LiEu4(CN2)3I3 (P63/mmc): theory against experiment

Volume. In the lab it is 19.74 Å³/atom (293 K, diffraction). Calculations give 19.73 Å³/atom with r²SCAN.